[PBE] MgCoO2 [P3m1] (remark: not the ground state): elastic constant C44 = 34.00 GPa, largest spin moment on one atom = 2.525 μB
[PBE+D3(BJ)] rhombohedral YAgSeTe [R3m]: calculated band gap = 1.04 eV
[PBE] rhombohedral NaAlO₂ [R3m], 4.5 GPa: lattice constant a = 2.874 Å, lattice constant c = 17.21 Å, density = 3.317 g/cm³, mean distance to the nearest neighbour = 1.980 Å; vs experiment: NaAlO2 (β, Pna21) at ambient pressure: density 2.74 g/cm³
[GFN1-xTB (tight binding)] trigonal InGaP₂ [P3m1] (remark: without LO-TO splitting): highest zone-center phonon frequency = 341 cm-1; vs experiment: InGaP2 (alloy, F-43m): highest zone-centre phonon 372 cm⁻¹ (infrared transmission)
[PBE+D3(BJ)] orthorhombic SiMoN₂F₄ [Amm2], fixed GeMoN₂F₄ cell (remark: doubtful): hole mass (harmonic mean over directions) = 1.986 m_e
[HSE06@PBE] Bi₂SeTe₂, sheet, uniaxial ΔL/L0 = +1% along the in-plane direction orthogonal to a shortest lattice vector (remark: doubtful): electron affinity = 4.77 eV
[r²SCAN] hexagonal Cs₆O₂ICl [P6̄m2]: lattice constant a = 7.938 Å, lattice constant c = 7.160 Å, density = 4.215 g/cm³, mean distance to the nearest neighbour = 3.049 Å
[PBE] Al4SbPS3 [P-6m2], at 8 GPa: volume = 19.2 Å³/atom